Calculations on AsGa4AlN6 (space group P3m1, trigonal) with DFT (PBE) yield a V/N of 12.3 Å³ per atom.
With PBE+U, we obtain for Ag3V9O16 (space group P-4m2, tetragonal) a V/N of 12.1 Å³ per atom.
Experiment gives SiO2 (Cm) a volume of 18.43 Å³/atom (298 K, diffraction). Calculations on SiO2 (space group Cm, monoclinic) with BKS (force field) (remark: doubtful) yield a V/N of 19.3 Å³ per atom.
Calculations on CuNaH2S2 (space group Pccm, orthorhombic) ((010) biaxial strain, ε = -0.5%) with DFT (r2SCAN) yield a V/N of 16.2 Å³ per atom.
Calculations on Hf2ZnCaO6 (space group P4/mmm, tetragonal) with MACE-MPA-0 (machine-learned potential) yield a V/N of 13.6 Å³ per atom.
In experiments on unstrained Cr2MgO4 (Fd-3m), the volume is 10.33 Å³/atom (diffraction). Calculations on Cr2MgO4 (space group Cmc21, orthorhombic) (-0.5% [001] uniaxial strain) with CHGNet 0.3.0 (machine-learned potential) yield a V/N of 9.9 Å³ per atom.
Calculations on Ni3PdSi4 (space group Pm, monoclinic) (-1% [100] uniaxial strain) with DFT (PBE) yield a V/N of 12.9 Å³ per atom.
As measured, BAs (F-43m) has a volume of 13.63 Å³/atom (diffraction). Calculations on cubic BAs (space group F-43m, cubic) with DFT (r2SCAN) yield a V/N of 13.7 Å³ per atom.